First-principles data

[SCAN+rVV10] monoclinic IrAsTe [P21/c, No. 14], (110) face, 13.1-Å-thick slab: work function = 4.69 eV
[PBEsol+DMFT] hexagonal Mo3VS6Se2 [P-6m2, No. 187], chlorine on the sulfur site (site 2 of 3), 1-in-18 replacement: largest lasting moment of a d shell in the paramagnet = 0.624 μB, largest instantaneous moment of a d shell = 1.909 μB
[r2SCAN meta-GGA] TiV2Co9 [P4/mmm]: density of states within about 0.4 eV of the Fermi level = 0.899 states/eV per atom
[DFT (PBEsol)] HfAuIn [P-6m2]: lowest optical phonon at the zone centre (negative if imaginary) = 41.88 cm⁻¹
[PET-OMat-S (machine-learned potential)] orthorhombic NbPdGe [Pnma, No. 62]: formation energy = -0.51 eV/atom
[AM05] tetragonal PtAuSn4 [P4/mmm, No. 123], (101) face, 7.6-Å-thick slab (remark: doubtful: it includes the strain energy of another functional's geometry): surface energy = 0.53 J/m2
[HSE12s] hexagonal Ti4AlSnC2 [P-6m2, No. 187], (11-20) face, 4.6-Å-thick slab: calculated band gap = 0.00 eV
[vdW-DF3-opt1] orthorhombic ZrNbTaAu2 [Cmcm, No. 63]: density of states within about 0.4 eV of the Fermi level = 0.737 states/eV per atom
[DFT (PBEsol)] hexagonal TbGa2 [P6/mmm, No. 191]: volume = 20.2 Å³/atom [experimental value: volume 20.25 Å³/atom (diffraction)]
[HSEsol] monoclinic Pd2Au8Al [C2/m, No. 12], (100) face, 20.7-Å-thick slab: calculated band gap = 0.00 eV
[DFT (PBEsol)] tetragonal Hf5Fe4Ga [P4/mmm, No. 123], (101) face, 9.2-Å-thick slab (remark: doubtful): work function = 4.02 eV
[HISS] YHf2Rh3 [P4/mmm]: density of states within about 0.4 eV of the Fermi level = 0.455 states/eV per atom
[HSE06 hybrid DFT] orthorhombic La2Cu2O5 [Pbam, No. 55], (100) face, 8.1-Å-thick slab: calculated band gap = 0.00 eV
[HSE06 hybrid DFT] triclinic Sc3AuO6 [P-1, No. 2], neutral oxygen monovacancy (next to 4 Sc), supercell of 30 atoms: mean outward shift of the defect site's first shell of neighbours = 0.255 Å, largest shift of a host atom = 0.946 Å
[HSE06 hybrid DFT] hexagonal Pt2Te [P63/mmc, No. 194], (11-20) face, 7.8-Å-thick slab: calculated band gap = 0.00 eV
[r2SCAN meta-GGA] tetragonal SrIr2In2 [I4/mmm, No. 139], cadmium on the indium site, 1-in-10 replacement: density of states within about 0.4 eV of the Fermi level = 0.480 states/eV per atom
[r²SCAN+rVV10] Ni5GeS2 [I4/mmm], sheet, 2 layers: work function = 5.32 eV
[DFT (PBEsol)] trigonal Co2Ag [P-3m1, No. 164], (10-11) face, 8.9-Å-thick slab: work function = 4.81 eV
[DFT (PBEsol)] NiGe [P6/mmm], (10-10) surface, 5.7 Å film: work function = 4.78 eV
[r2SCAN meta-GGA] orthorhombic Mg2Ag3In [Cmmm, No. 65], (010) face, 6.9-Å-thick slab: mean distance to the nearest neighbour = 2.844 Å, distance between the film's outermost nuclei = 4.849 Å, shortest distance between two atoms = 2.794 Å
[r²SCANh] alpha-cristobalite germanium oxide: calculated widest gap near the Fermi level = 4.968 eV, calculated gap between filled and empty levels = 4.968 eV [experimental value: GeO2 (rutile, P42/mnm): band gap 4.68 eV (10 K, optical absorption)]
[HSE06 hybrid DFT] monoclinic RbSb [P21/c, No. 14], (010) face, 14.3-Å-thick slab (remark: doubtful: it includes the strain energy of another functional's geometry): surface energy = 0.36 J/m2
[PET-OMAD-S (machine-learned potential)] rhombohedral InAu2Sb [R-3m, No. 166], (11-20) face, 6.3-Å-thick slab (remark: doubtful: the cell's symmetry or starting geometry may have kept it from a lower structure): surface energy = 0.70 J/m2
[MS-PBEl] Cu3In [P63/mmc], (0001) surface, 4.3 Å film (remark: doubtful: it includes the strain energy of another functional's geometry): surface energy = 1.04 J/m2
[SG4] tetragonal La2CuZn4Al3 [P-4m2, No. 115], neutral antisite aluminum on the lanthanum sublattice, 30-atom supercell, referenced to the pure elements (remark: doubtful: it includes the strain energy of another functional's geometry): formation energy = 3.48 eV
[optB88-vdW] trigonal CoAuIn3 [P3m1, No. 156], (11-20) face, 6.7-Å-thick slab (remark: doubtful: it includes the strain energy of another functional's geometry): surface energy = 0.85 J/m2
[MS-B86bl] Ir8Rh [I4/mmm]: calculated band gap = 0.00 eV
[HSE06 hybrid DFT] hexagonal MgV4GaC2 [P-6m2, No. 187], (11-20) face, 4.4-Å-thick slab (remark: doubtful: it includes the strain energy of another functional's geometry): surface energy = 2.38 J/m2
[r²SCAN+SOC] Mg3ZrPt2 [Pmc21]: density of states within about 0.4 eV of the Fermi level = 0.479 states/eV per atom
[r2SCAN meta-GGA] tetragonal AlB4N4As [I-4m2, No. 119], neutral arsenic monovacancy, supercell of 50 atoms: mean outward shift of the defect site's first shell of neighbours = -0.271 Å, largest shift of a host atom = 0.470 Å
[HSE06 hybrid DFT] trigonal KAgRuCl6 [P312, No. 149], neutral interstitial helium, supercell of 27 atoms (remark: doubtful: the cells may be in different spin or electronic states, so their differences needn't come from the stated change): calculated widest gap near the Fermi level = 1.232 eV
[r2SCAN meta-GGA] hexagonal Zr5Ir3 [P63/mcm, No. 193], gold on the iridium site, 16.7% Au substitution: lattice constant a = 8.114 Å, lattice constant c = 5.486 Å, mean distance from the doped site to its 11 nearest neighbours = 2.981 Å, change in volume per atom = 1.377 %